First-principles data

We ran hybrid DFT (HSE06) on half-Heusler TiCoSb (space group F-43m, #216) (temperature: 300) and found that its component of the lattice thermal conductivity tensor along c at 300 K (DFT-HSE06, BTE) is 26.87 W/m-K. As measured, it has a thermal conductivity of 25 W/(m K) (300 K).
When Mg2Ge2Sb3P (space group C2, #5) (temperature: 300) is calculated with hybrid DFT (HSE06), the component of the lattice thermal conductivity tensor along c at 300 K (DFT-HSE06, BTE) is 7.45 W/m-K.